First-principles data

GeSSe (Pc) by DFT (PBEsol) => conduction-band effective mass 0.66 m0
Zn2GeSiN4 (Pc), +1% biaxial strain in the (100) plane, other dimensions held by DFT (PBE) => conduction-band effective mass 0.24 m0
Mo2Se3Te (P-3m1) by r2SCAN+D3(BJ) (remark: doubtful: the gap is so narrow that the bands may be inverted) => conduction-band effective mass 0.69 m0
GeSb2SeTe3, atomically thin sheet by DFT (PBE) => conduction-band effective mass 0.10 m0
InGa3Se3S (P3m1) by PBE+D3 => conduction-band effective mass 0.12 m0
zinc-blende SiC, -0.5% uniaxial strain along [001] by PBE+D3(BJ) (remark: doubtful: the result may have an error that comes from the set-up or the analysis) => conduction-band effective mass 0.30 m0 [experimental value: unstrained SiC (zincblende, F-43m): electron mass = 0.31 m_e]
SnSiO4 (P2), +0.75% uniaxial strain along [010] by DFT (PBEsol) => conduction-band effective mass 0.49 m0
CuH2N (I-4), at 2 GPa by DFT (PBEsol) => conduction-band effective mass 1.37 m0
In9Al2GaTe3Se9 (P31m), -1% biaxial strain in the (0001) plane by PBE+D3(BJ) => conduction-band effective mass 0.11 m0
H2O (P42nm), +2.4% uniaxial strain along [001] by DFT-LDA => conduction-band effective mass 0.42 m0
SnSi3O8 (P3m1) by DFT (PBEsol) => conduction-band effective mass 0.77 m0
YSc2InN4 (I4/mmm) by r2SCAN+rVV10 => conduction-band effective mass 0.35 m0
Mo4SSe7 (P3m1), +0.8% biaxial strain in the (0001) plane by optB88-vdW (remark: doubtful) => conduction-band effective mass 0.73 m0
Sn5MgO6 (P4mm) by PBE+D3(BJ) => conduction-band effective mass 0.34 m0
ZrHf3O8 (P-4m2) by DFT (PBEsol) => conduction-band effective mass 0.70 m0
AuSi2N3 (Cmc21), +1.2% biaxial strain in the (100) plane by DFT (r2SCAN) => conduction-band effective mass 1.18 m0
ScGaAl2N4 (Pm) by DFT (PBEsol) => conduction-band effective mass 0.28 m0
InGaAl2Se6 (Cm), -1.2% biaxial strain in the (001) plane by DFT-LDA => conduction-band effective mass 0.20 m0
BaSrTi2O6 (Fm-3m) by DFT (PBE) => conduction-band effective mass 0.60 m0
BiAlO3 (I4/mcm) by DFT (PBEsol) => conduction-band effective mass 0.21 m0
Zn2Cd2Se3Te (P3m1) by PBE+D3(BJ) => conduction-band effective mass 0.08 m0
CdGa2S4 (Fd-3m), -1.2% uniaxial strain along [001] by DFT (PBEsol) => conduction-band effective mass 0.11 m0 [experimental value: unstrained CdGa2S4 (I-4): electron mass = 0.21 m_e (single crystal, along c, 10 K, analysis of measured exciton spectra)]
SrTi2B2O7 (R32) by DFT (r2SCAN) (remark: doubtful) => conduction-band effective mass 4.56 m0
ZrTi2SnO8 (Imm2) by DFT (PBE) => conduction-band effective mass 0.78 m0
Li5SbO5 (C2/m) by PBE+D3 => conduction-band effective mass 0.55 m0
Zn2Ga3AlO8 (R-3m), -0.75% biaxial strain in the (0001) plane by DFT (PBEsol) => conduction-band effective mass 0.26 m0
NaLi7O4 (Cm), -0.5% biaxial strain in the (010) plane by DFT (PBE) => conduction-band effective mass 0.67 m0
Rb2LiVS4 (Fddd) by DFT (PBEsol) => conduction-band effective mass 1.57 m0
Ba2CaWO6 (I4/m), +2.4% biaxial strain in the (110) plane by DFT (PBEsol) => conduction-band effective mass 0.84 m0
In2Ga3Al3N8 (Pm) by DFT (PBEsol) => conduction-band effective mass 0.18 m0
SnWO5 (Pm), +1.2% uniaxial strain along [001] by DFT (r2SCAN) (remark: doubtful) => conduction-band effective mass 0.45 m0
Sc2Ge2S5 (P-3m1) by DFT-LDA => conduction-band effective mass 0.36 m0